Computed values

With DFT (r2SCAN), we obtain for monoclinic ordered Cd₀.₂₅Zn₀.₇₅Se₀.₅Te₀.₅ [Pm] (pressure: 1.5 GPa) a lattice constant a of 5.911 Å, a lattice constant b of 4.187 Å, a lattice constant c of 8.482 Å, a density of 5.709 g/cm³, a mean distance to the nearest neighbour of 2.514 Å and a shortest distance from Zn to its first shell of neighbours of 2.445 Å.
Calculations on In7GaAs8 [Pm] with PET-MAD-S 1.6 (machine-learned potential) yield a volume of 28 Å³/atom.
Calculations on orthorhombic Pb₂ScTaO₆ [Pmm2] with GW (G0W0@PBE) yield a calculated band gap of 3.4 eV.
With DFT (r2SCAN), we obtain for Be3MgO4 [I-42m] an electron effective mass of 0.48 m_e.
With rigid-ion Morse (force field), we obtain for tetragonal BaFe₂ZrO₆ [P4/mmm] an elastic constant C11 of 221.3 GPa, an elastic constant C12 of 191.4 GPa, an elastic constant C13 of 97.93 GPa, an elastic constant C33 of 312.0 GPa and an elastic constant C44 of -161.5 GPa.
Calculations on monoclinic ordered In₀.₅Ga₀.₅P₀.₅As₀.₅ [Pm] with MACE-MPA-0 (machine-learned potential) yield a volume of 25 Å³/atom.
Calculations on trigonal Co₂NiSi₆ [P3̄m1] (under uniaxial strain of +2.4% in the [0001] direction, other dimensions fixed) with DFT-PBE yield a mean distance to the nearest neighbour of 2.334 Å, a shortest distance from Si to its first shell of neighbours of 2.322 Å and a longest distance from Si to its first shell of neighbours of 2.719 Å.
Calculations on orthorhombic In₃Na₅O₄ [Pmm2] with DFT (r2SCAN) yield a volume of 18 Å³/atom.
With DFT-PBE, we obtain for Mo3Cr2B [P4132] a volume of 13 Å³/atom.
With PET-OMat-S (machine-learned potential), we obtain for Nb4BPTe2 [P-3m1] (+1.5% biaxial strain in the (0001) plane) a volume of 19 Å³/atom.
Calculations on monoclinic Sb₄GaVO₁₀ [Cm] (-0.8% isotropic strain within the (001) plane) with DFT-PBE yield a lattice constant a of 5.381 Å, a lattice constant b of 16.28 Å, a lattice constant c of 5.566 Å, a density of 5.231 g/cm³, a mean distance to the nearest neighbour of 1.901 Å and a shortest distance from V to its first shell of neighbours of 1.719 Å.
With DFT-PBE, we obtain for hexagonal La₂SSe₂ [P6̄m2] (-0.5% isotropic strain within the (101̄0) plane) a lattice constant c of 9.390 Å, a density of 4.446 g/cm³, a mean distance to the nearest neighbour of 2.916 Å, a shortest distance from La to its first shell of neighbours of 2.676 Å, a longest distance from La to its first shell of neighbours of 3.153 Å and a strain normal to the (10-10) plane of 0.529 %.
With DFT-PBE, we obtain for orthorhombic Na₃HfF₈ [Cmcm] (-4.5% isotropic strain within the (010) plane) an energy relative to the unstrained cell of 17.21 meV/atom and a mean in-plane stress, positive in tension of -3.713 GPa.
Calculations on tetragonal TiTaRu₂ [P4/mmm] with PET-OMat-S (machine-learned potential) yield a formation energy of -0.5 eV/atom.
With rev-vdW-DF2, we obtain for tetragonal LiAsO₂ [P4mm] an electron effective mass of 0.49 m_e.
Calculations on tetragonal Ba₂SnPbO₆ [P4/mmm] with DFT-PBEsol yield a bulk modulus of 128 GPa.
With BLYP, we obtain for monoclinic PtPdNi₂Si₄ [Pm] a density of states within about 0.2 eV of the Fermi level of 0.332 states/eV per atom.
With rigid-ion Morse (force field), we obtain for rhombohedral MgCaO₂ [R3̄m] (-1% isotropic strain within the (112̄0) plane) an energy relative to the unstrained cell of 1.699 meV/atom and a mean in-plane stress, positive in tension of -2.376 GPa.
With DFT (r2SCAN), we obtain for monoclinic Ta₂TiVC₄ [C2/m] (uniaxially strained by +2.4% along [010]) a density of states within about 0.2 eV of the Fermi level of 0.406 states/eV per atom.
Calculations on tetragonal KMgBi [P4/nmm] with DFT (LDA) yield an elastic Debye temperature of 186.4 K. Measurements on it find a Debye temperature of 212 K (single crystal, calorimetric, T^3 term of heat capacity).
Calculations on B2 CoFe [Pm3̄m] (pressure: 5 GPa) with EAM (force field) yield a volume of 11 Å³/atom. As measured, CoFe (Pm-3m) at ambient pressure has a volume of 11.66 Å³/atom (diffraction).
Calculations on monoclinic Sr₂MnP₂O₉ [P2₁/m] with PBE+U yield a largest spin moment on one atom of 3.060 μB.
Calculations on tetragonal CrO [P4₂/mmc] (-1.6% isotropic strain within the (001) plane) with DFT-PBEsol yield a magnetic moment of 0.0 μB/atom.
Calculations on rhombohedral CaAl₂ZrO₆ [R32] with DFT-PBE yield an electron effective mass of 1.53 m_e.
With PET-OMat-S (machine-learned potential), we obtain for monoclinic ordered Ge₀.₅Si₂.₅N₄ [Pm] (-0.8% isotropic strain within the (001) plane) a volume of 11 Å³/atom.
With DFT-PBEsol, we obtain for hexagonal VMoN₂ [P6̄m2] (-1.5% isotropic strain within the (0001) plane) a density of states within about 0.2 eV of the Fermi level of 0.478 states/eV per atom, an energy relative to the unstrained cell of 9.302 meV/atom and a mean in-plane stress, positive in tension of -11.11 GPa.
Calculations on GaAlP2 [P3m1] (+1% uniaxial strain along [0001]) with DFT (r2SCAN) yield an electron effective mass of 0.29 m_e.
Calculations on orthorhombic NaNO₂ [Imm2] with DFT-PBE yield a lowest optical phonon at the zone centre (negative if imaginary) of 128.2 cm⁻¹.
With HSEsol, we obtain for monoclinic ZnSn₂GeO₄ [Cm] (pressure: 8 GPa) a calculated band gap of 1.7 eV.
With PET-MAD-S 1.6+D3(BJ) (machine-learned potential), we obtain for trigonal ordered InP₀.₂₅As₀.₅Sb₀.₂₅ [P3m1] (P3m1 atomic arrangement with 10% mixed pairs) an energy relative to the P3m1 order with 20% unlike pairs of -0.735 meV/atom.
With DFT (LDA), we obtain for trigonal GaAl₂Sb₃ [P3m1] a calculated smallest direct gap of 0.608 eV.
With DFT (LDA), we obtain for MgZnF4 [Cmmm] (+1.6% uniaxial strain along [010], other dimensions held) a lowest optical phonon at the zone centre (negative if imaginary) of 65.85 cm⁻¹.